Y3Co4As4 in Immm; optB88-vdW; DOS near EF (about ±0.4 eV) 0.748 states/eV per atom
HfTaMn2 in I41/amd, tetragonal; GGA-PBEsol; DOS near EF (about ±0.4 eV) 0.865 states/eV per atom; DOS spin polarization near EF -17.43 %; highest spin moment of any atom 0.278 μB; ΔE relative to the P4/mmm configuration 5.556 meV atom⁻¹
NbPt4Se8Te2 in P3m1, trigonal, under 2 GPa; rVV10; DOS near EF (about ±0.4 eV) 0.396 states/eV per atom
HfGeSe4 in I41/a, tetragonal; GGA-PBEsol; DOS near EF (about ±0.4 eV) 0.282 states/eV per atom
WZn12 in Im-3, cubic; optB88-vdW; DOS near EF (about ±0.4 eV) 0.298 states/eV per atom
Ba3Mn2FeO9 in P3m1, -0.75% biaxial strain in the (0001) plane; GGA-PBEsol; DOS near EF (about ±0.4 eV) 0.399 states/eV per atom; DOS spin polarization near EF 34.81 %; highest spin moment of any atom 2.972 μB; E_strain 1.516 meV atom⁻¹; avg. in-plane stress (+ = tension) -2.604 GPa
Ti2NbVO8 in P2/m, monoclinic; AM05; DOS near EF (about ±0.4 eV) 0.368 states/eV per atom; DOS spin polarization near EF 67.80 %; highest spin moment of any atom 1.465 μB
PtBr3 in P321; WC; DOS near EF (about ±0.4 eV) 0.564 states/eV per atom
Nb4MoSi3C8 in P3m1, trigonal, ε_biax = +1.6% in the (0001) plane; HSE06 (remark: doubtful: the average over energy may be far from the value at the Fermi level itself, and can even change the other way); DOS near EF (about ±0.4 eV) 0.342 states/eV per atom
Nb10Sn7 in P-31m, trigonal, using the Nb10Pb7 cell parameters; r2SCAN+SOC; DOS near EF (about ±0.4 eV) 0.585 states/eV per atom
MoCoGe in Pnma, orthorhombic, under 2 GPa; optB88-vdW; DOS near EF (about ±0.4 eV) 0.899 states/eV per atom
FeCo9Pt2 in P3m1, trigonal, ε_biax = +1% in the (11-20) plane; GGA-PBEsol; DOS near EF (about ±0.4 eV) 0.980 states/eV per atom; DOS spin polarization near EF -53.52 %; highest spin moment of any atom 2.668 μB; E_strain 3.112 meV atom⁻¹; avg. in-plane stress (+ = tension) 4.111 GPa
RuWMoO8 in Cm, -0.75% biaxial strain in the (100) plane; r²SCAN; DOS near EF (about ±0.4 eV) 0.212 states/eV per atom
Sr2NiO3F in P4/nmm, tetragonal; r2SCAN+rVV10; DOS near EF (about ±0.4 eV) 0.217 states/eV per atom; DOS spin polarization near EF 54.71 %; highest spin moment of any atom 0.871 μB
TiOF in P41212, tetragonal; OFR2; DOS near EF (about ±0.4 eV) 0.530 states/eV per atom; DOS spin polarization near EF 92.34 %; highest spin moment of any atom 0.909 μB
Y4PbPTe2 in Imma, orthorhombic; r²SCAN; DOS near EF (about ±0.4 eV) 0.267 states/eV per atom; VRH shear modulus G 41.97 GPa; modulus of elasticity (Hill average) 104.0 GPa; νH 0.238; polycrystalline P-wave velocity 4.434 km/s; aggregate shear-wave velocity VS 2.598 km/s
Sc4ZrO in C2/c; GGA-PBEsol; DOS near EF (about ±0.4 eV) 1.134 states/eV per atom
Hf2VWNi2Si6 in Cm, monoclinic; GGA-PBEsol (remark: doubtful: the average over energy may be far from the value at the Fermi level itself, and can even change the other way); DOS near EF (about ±0.4 eV) 0.508 states/eV per atom
Co3NiSe4S4 in C2/m, monoclinic; LDA; DOS near EF (about ±0.4 eV) 0.631 states/eV per atom
Mo6Al7 in R-3m, +2% uniaxial strain along [0001]; r²SCAN; DOS near EF (about ±0.4 eV) 0.550 states/eV per atom; E_strain 5.977 meV atom⁻¹; uniaxial stress (tension positive) 6.485 GPa
ordered VPtS3Te0.5Se0.5 in Cm, monoclinic; GGA-PBEsol; DOS near EF (about ±0.4 eV) 0.381 states/eV per atom; DOS spin polarization near EF 31.23 %; highest spin moment of any atom 0.962 μB
UPdAs2 in P4/nmm, tetragonal; HSE06; DOS near EF (about ±0.4 eV) 0.408 states/eV per atom; highest spin moment of any atom 1.845 μB; vs lab value: ordered moment 1.69 μB (for U, at 8.7 K, by neutron diffraction)
ordered NbS0.5Se0.5Te in P3m1, trigonal, ordered P3m1 structure with 27% unlike-atom pairs; vdW-DF3-opt1; DOS near EF (about ±0.4 eV) 0.810 states/eV per atom
ordered MnGa0.25Al0.75 in Pmmm, orthorhombic, ferromagnetic (100) sheets with alternating magnetization; GGA-PBEsol; DOS near EF (about ±0.4 eV) 0.587 states/eV per atom; highest spin moment of any atom 2.275 μB; ΔE vs. FM start 4.69 meV per Mn atom
ZrIrAs in P4/nmm; r2SCAN+SOC; DOS near EF (about ±0.4 eV) 0.533 states/eV per atom
ordered Ba2.5Sr0.5LaIn4 in I4/mmm, tetragonal; LDA; DOS near EF (about ±0.4 eV) 0.771 states/eV per atom
Ni5CuIn9 in P31m; r2SCAN+rVV10; DOS near EF (about ±0.4 eV) 0.284 states/eV per atom
Si3NbHf2N6 in P3m1, trigonal; r²SCAN; DOS near EF (about ±0.4 eV) 0.223 states/eV per atom
Mg5Ir6Al in Immm, orthorhombic; r2SCAN+rVV10; DOS near EF (about ±0.4 eV) 0.640 states/eV per atom
Zr2NbReS8 in Imm2, orthorhombic, +1.5% [001] uniaxial strain; BEEF-vdW; DOS near EF (about ±0.4 eV) 0.301 states/eV per atom
SnW2S8 in P-3m1, trigonal; LDA; DOS near EF (about ±0.4 eV) 0.571 states/eV per atom
CrRu2ZnHg in Pmmn, orthorhombic; optB86b-vdW; DOS near EF (about ±0.4 eV) 0.865 states/eV per atom